- InB3O6 (Ibam): r2SCAN magnetic moment 0.00 Bohr magnetons per atom
- Ba18Sr35SnO54 (P1): HSE06 calculated energy gap 2.63 eV
- K2SnTe3 (Cmce): HSE06 calculated energy gap 1.76 eV
- PtSn2 (Pnnm): r2SCAN cell volume per atom 23.6 Å3/atom [observed: PtSn2 (Fm-3m): volume = 22.19 Å³/atom (diffraction)]
- FeB-type YNi: r2SCAN modulus of elasticity in shear 23 GPa, elastic modulus (E) 64 GPa
- Y5Ge3 (0001) (P63/mcm): the study of adsorption in BEEF-vdW (on RPBE's structures) BEEF-vdW ensemble uncertainty in the O adsorption energy 0.47 eV
- AgBiOTe (P4/nmm): r2SCAN magnetic moment 0.00 Bohr magnetons per atom
- LuFe4B (21-31) (P6/mmm): r2SCAN E_surf 2.49 J m-2
- Mn2O(PO4) (C2/c): r²SCAN+U modulus of elasticity in shear 64 GPa, elastic modulus (E) 166 GPa
- NdZnSbO (P4/nmm): r2SCAN density 6.94 g/cm^3, energy relative to competing phases -45 meV atom⁻¹
- Ca3Fe3SbSi2O14 (P321): HSE06 (remark: the magnetic order is undecided) magnetic moment 0.22 Bohr magnetons per atom
- BaCa(O2)2 (P-1): r2SCAN density 4.42 g/cm^3, energy relative to competing phases 73 meV atom⁻¹, E_coh per atom 4.61 eV per atom